Simulation summary

ZrW2O8 (C2/m)
functional: HSE06
calculated electronic band gap: 4.44 eV
experiment: ZrW2O8 (P213): band gap = 4.0 eV

Ag3CuIn3 (P63/mmc), (0001) surface, 11.2 Å film
functional: rev-vdW-DF2
work function: 4.43 eV

intermetallic YbCuAl$_2$ (C2/m), V$_\text{Al}^{0}$ defect, 36-atom cell, from the pure elements
functional: r2SCAN
remark: doubtful: it includes the strain energy of another functional's geometry
E$_{form}$: 1.54 eV

HfTaSi (P4/mbm)
functional: MACE-MPA-0 (machine-learned potential)
elastic modulus C$_{44}$: 103.2 GPa
highest zone-center phonon frequency of the computed cell: 312.7 cm⁻¹
Voigt-Reuss-Hill Poisson ratio ν$_{VRH}$: 0.286
v$_L$ (polycrystal): 4.872 km/s
aggregate shear-wave velocity V$_S$: 2.669 km/s
Debye characteristic temperature from elastic data: 342.3 K

Y$_2$Zr$_2$N$_3$ (yttrium zirconium nitride) (C2/m), (001) surface, 16.6 Å film
functional: r2SCAN
avg. NN distance r$_{NN}$: 2.245 angstrom
slab thickness between the outermost nuclei: 14.79 angstrom
separation of the closest pair of atoms: 2.069 angstrom

MnRuNiAl (F-43m), neutral Ni-on-Mn antisite, 32-atom cell
functional: PBEsol
density of states within about 0.4 eV of the Fermi energy: 0.817 states/eV per atom
spin polarization around the Fermi energy: 44.62 %
total magnetic moment per cell: 27.23 Bohr magnetons
highest spin magnetic moment among all atomic sites: 3.096 Bohr magnetons

Li$_2$SiO$_3$ (dilithium metasilicate) (Cmc2$_1$), V$_\text{O}^{0}$ defect (4-fold site), 36-atom cell, from the pure elements
functional: SevenNet-l3i5 (machine-learned potential)
E$_{form}$: 5.96 eV

NiCuAl2 (Fm-3m), (110) surface, 10.3 Å film
functional: HISS
density of states within about 0.2 eV of the Fermi energy: 0.283 states/eV per atom

NiTe (nickel monotelluride) (I4/m), (100) surface, 4.5 Å film
functional: PBEsol
work function: 4.53 eV

PtGe$_2$ (platinum digermanide), (110) film, about 11 Å thick, with Ir for the outermost Pt
functional: rev-vdW-DF2
density of states within about 0.2 eV of the Fermi energy: 0.458 states/eV per atom

intermetallic La$_2$Pd$_6$Sn (P$\bar{3}$m1), (10$\bar{1}$1) surface, 11.6 Å film
functional: r2SCAN
density of states within about 0.2 eV of the Fermi energy: 0.521 states/eV per atom

NaO$_2$Br (P2$_1$/c), O$_\text{i}^{0}$ defect, 32-atom cell, from the pure elements
functional: LDA
remark: doubtful: it includes the strain energy of another functional's geometry
E$_{form}$: -0.84 eV